Simulation summary

compound  space group  case  method  result  experimental value
LaBiAl₂O₆  No. 146  +2% biaxial strain in the (0001) plane  r2SCAN  unit-cell parameter a 5.479 Å; c-axis lattice parameter 13.05 Å; density ρ 7.312 g/cm³; average nearest-neighbor distance 2.019 Å; minimum distance from Al to its nearest neighbors 1.896 Å; longest Al–X distance (X = first-shell neighbor) 1.975 Å  -
Y₂SH₄  No. 166  -  r2SCAN  unit-cell parameter a 3.718 Å; c-axis lattice parameter 20.88 Å; density ρ 4.263 g/cm³; average nearest-neighbor distance 2.273 Å  -
monoclinic gallium(III) sulfide  -  -1.2% biaxial strain in the (001) plane  r2SCAN  unit-cell parameter a 11.12 Å; b 6.380 Å; c-axis lattice parameter 7.061 Å; density ρ 3.634 g/cm³; lattice strain Δd/d0 of the (001) planes 0.399 %  Ga2S3 (monoclinic alpha'-Ga2S3, Cc): a = 11.127, b = 6.412, c = 7.038 Å (300 K, powder XRD, on the paper's own axes); unstrained Ga2S3 (Cc): density = 3.65 g/cm³ (298 K)
In₅Al₂P₄As₃  No. 160  +1.6% biaxial strain in the (0001) plane  HSE06  unit-cell parameter a 4.213 Å; c-axis lattice parameter 70.63 Å; density ρ 4.482 g/cm³; average nearest-neighbor distance 2.518 Å; minimum distance from As to its nearest neighbors 2.450 Å; longest As–X distance (X = first-shell neighbor) 2.648 Å  -
Sr₂Au₂Sn  No. 12  -  r2SCAN  unit-cell parameter a 7.952 Å; b 9.115 Å; c-axis lattice parameter 4.688 Å; density ρ 8.333 g/cm³; average nearest-neighbor distance 3.011 Å; mean Sr–neighbor distance (15 nearest neighbors) 3.616 Å  -
CaZrGeO₅  No. 15  -  r2SCAN  unit-cell parameter a 6.841 Å; b 9.148 Å; c-axis lattice parameter 7.455 Å; density ρ 4.397 g/cm³; average nearest-neighbor distance 1.882 Å; ∠(a, c) of the conventional cell 113.2 degrees  -
AgAuS₂  No. 12  -  r²SCAN+D3(BJ)  unit-cell parameter a 7.523 Å; b 3.521 Å; c-axis lattice parameter 6.600 Å; density ρ 7.659 g/cm³; average nearest-neighbor distance 2.393 Å; ∠(a, c) of the conventional cell 113.8 degrees  -
Ca₄Pt  No. 221  -  r2SCAN  unit-cell parameter a 5.656 Å; density ρ 3.262 g/cm³; average nearest-neighbor distance 3.062 Å; mean Pt–neighbor distance (6 nearest neighbors) 2.828 Å  -
MgCdHgTe₃  No. 44  -  PBEsol  unit-cell parameter a 4.592 Å; b 4.593 Å; c-axis lattice parameter 19.34 Å; density ρ 5.863 g/cm³; average nearest-neighbor distance 2.799 Å; mean Te–neighbor distance (4 nearest neighbors) 2.805 Å  -
MgLaScCd  No. 44  -  r2SCAN  unit-cell parameter a 5.325 Å; b 5.321 Å; c-axis lattice parameter 7.547 Å; density ρ 4.979 g/cm³; average nearest-neighbor distance 3.261 Å; mean Cd–neighbor distance (8 nearest neighbors) 3.262 Å  -
NbIrCo  No. 194  at 4 GPa  r2SCAN  unit-cell parameter a 4.213 Å; c-axis lattice parameter 5.318 Å; density ρ 13.98 g/cm³; average nearest-neighbor distance 2.508 Å; minimum distance from Co to its nearest neighbors 2.433 Å; longest Co–X distance (X = first-shell neighbor) 2.772 Å  -
titanium diselenide  No. 186  +1.6% biaxial strain in the (0001) plane  r²SCAN+D3(BJ)  unit-cell parameter a 3.589 Å; c-axis lattice parameter 12.21 Å; density ρ 5.020 g/cm³; average nearest-neighbor distance 2.557 Å; minimum distance from Se to its nearest neighbors 2.556 Å; longest Se–X distance (X = first-shell neighbor) 2.561 Å  unstrained TiSe2 (hexagonal, P-3m1): density = 5.26 g/cm³
Sn₂S₃Te  No. 164  -  r²SCAN+D3(BJ)  unit-cell parameter a 7.538 Å; c-axis lattice parameter 6.264 Å; density ρ 4.969 g/cm³; average nearest-neighbor distance 2.644 Å; minimum distance from S to its nearest neighbors 2.600 Å; longest S–X distance (X = first-shell neighbor) 2.602 Å  -
c-boron nitride  -  -  HSE06  unit-cell parameter a 3.596 Å; density ρ 3.544 g/cm³; average nearest-neighbor distance 1.557 Å; mean B–neighbor distance (4 nearest neighbors) 1.557 Å  a = 3.618 Å (zincblende), density = 3.43 g/cm³ (cubic (cBN), 293 K)
SrAl₂C₂  No. 164  +1.6% biaxial strain in the (0001) plane  r2SCAN  unit-cell parameter a 3.575 Å; c-axis lattice parameter 6.550 Å; density ρ 3.793 g/cm³; average nearest-neighbor distance 2.266 Å; minimum distance from Al to its nearest neighbors 2.118 Å; longest Al–X distance (X = first-shell neighbor) 2.122 Å  -
CuPt-type Ga₂AsSb  -  +1.5% biaxial strain in the (0001) plane  r2SCAN  unit-cell parameter a 4.240 Å; c-axis lattice parameter 20.35 Å; density ρ 5.284 g/cm³; average nearest-neighbor distance 2.523 Å; minimum distance from As to its nearest neighbors 2.457 Å; longest As–X distance (X = first-shell neighbor) 2.559 Å  -
KAlSbH  R3m  +1% biaxial strain in the (0001) plane  r2SCAN  unit-cell parameter a 4.403 Å; c-axis lattice parameter 18.98 Å; density ρ 2.952 g/cm³; average nearest-neighbor distance 2.200 Å; minimum distance from K to its nearest neighbors 2.794 Å; longest K–X distance (X = first-shell neighbor) 2.794 Å  -
Cd₃In₂GaP₃Se₃  No. 8  at 1 GPa  HSE06  unit-cell parameter a 7.168 Å; b 12.42 Å; c-axis lattice parameter 7.331 Å; density ρ 5.200 g/cm³; average nearest-neighbor distance 2.496 Å; minimum distance from Cd to its nearest neighbors 2.527 Å  -
GaAlP₂  No. 160  -  r2SCAN  unit-cell parameter a 3.862 Å; c-axis lattice parameter 18.92 Å; density ρ 3.234 g/cm³; average nearest-neighbor distance 2.365 Å; closest interatomic contact involving gallium 2.366 Å  -
Ti4SiC2S  P-6m2  -  r2SCAN  unit-cell parameter a 3.128 Å; c-axis lattice parameter 11.99 Å; density ρ 4.507 g/cm³; average nearest-neighbor distance 2.250 Å  -
Si₂GeSn  No. 160  +2.4% biaxial strain in the (0001) plane  r2SCAN  unit-cell parameter a 4.172 Å; c-axis lattice parameter 19.96 Å; density ρ 4.100 g/cm³; average nearest-neighbor distance 2.473 Å; minimum distance from Sn to its nearest neighbors 2.594 Å; longest Sn–X distance (X = first-shell neighbor) 2.607 Å  -
SnTiO₃  No. 11  -  r²SCAN+rVV10  unit-cell parameter a 6.153 Å; b 3.657 Å; c-axis lattice parameter 6.696 Å; density ρ 5.075 g/cm³; average nearest-neighbor distance 1.888 Å; ∠(a, c) of the conventional cell 111.3 degrees  -
Al₂BPAs₂  No. 156  at 6 GPa  r2SCAN  unit-cell parameter a 3.671 Å; c-axis lattice parameter 9.254 Å; density ρ 3.776 g/cm³; average nearest-neighbor distance 2.213 Å; minimum distance from P to its nearest neighbors 2.196 Å; longest P–X distance (X = first-shell neighbor) 2.320 Å  -
CaMg₂H₆  No. 123  +2.4% biaxial strain in the (110) plane  r2SCAN  unit-cell parameter a 3.706 Å; c-axis lattice parameter 7.974 Å; density ρ 1.437 g/cm³; average nearest-neighbor distance 1.983 Å; minimum distance from H to its nearest neighbors 1.843 Å; longest H–X distance (X = first-shell neighbor) 2.144 Å  -
SrGaN  No. 129  -  r2SCAN  unit-cell parameter a 3.806 Å; c-axis lattice parameter 7.743 Å; density ρ 5.073 g/cm³; average nearest-neighbor distance 2.099 Å  -
tetragonal SrHfO3  I4/mcm  +2% biaxial strain in the (001) plane  r2SCAN  unit-cell parameter a 5.858 Å; c-axis lattice parameter 8.216 Å; density ρ 7.400 g/cm³; average nearest-neighbor distance 2.195 Å; minimum distance from Hf to its nearest neighbors 2.054 Å; longest Hf–X distance (X = first-shell neighbor) 2.108 Å  unstrained SrHfO3 (perovskite): density = 7.74 g/cm³ (from unit-cell volume)
Pb₃Zn₃Te₅Se  No. 8  -  r²SCAN+rVV10  unit-cell parameter a 7.364 Å; b 12.75 Å; c-axis lattice parameter 8.807 Å; density ρ 6.413 g/cm³; average nearest-neighbor distance 2.698 Å; ∠(a, c) of the conventional cell 106.1 degrees  -
thorium nitride iodide  No. 129  -  r²SCAN+D3(BJ)  unit-cell parameter a 4.108 Å; c-axis lattice parameter 9.316 Å; density ρ 7.879 g/cm³; average nearest-neighbor distance 2.737 Å  a = 4.107, c = 9.242 Å
LaZrAs  P4/nmm  -  r2SCAN  unit-cell parameter a 4.238 Å; c-axis lattice parameter 8.324 Å; density ρ 6.777 g/cm³; average nearest-neighbor distance 2.984 Å  -
LaYSbBi  No. 8  -  r2SCAN  unit-cell parameter a 7.892 Å; b 4.556 Å; c-axis lattice parameter 7.876 Å; density ρ 6.949 g/cm³; average nearest-neighbor distance 3.183 Å; mean Y–neighbor distance (6 nearest neighbors) 3.165 Å  -
Hf₂RhAu₃  No. 99  -  r2SCAN  unit-cell parameter a 3.503 Å; c-axis lattice parameter 8.689 Å; density ρ 16.37 g/cm³; average nearest-neighbor distance 2.821 Å  -
Na₂SnTeO₆  No. 146  +1% uniaxial strain along [0001]  r2SCAN  unit-cell parameter a 5.337 Å; c-axis lattice parameter 15.96 Å; density ρ 4.915 g/cm³; average nearest-neighbor distance 2.028 Å; minimum distance from Te to its nearest neighbors 1.930 Å; longest Te–X distance (X = first-shell neighbor) 1.956 Å  -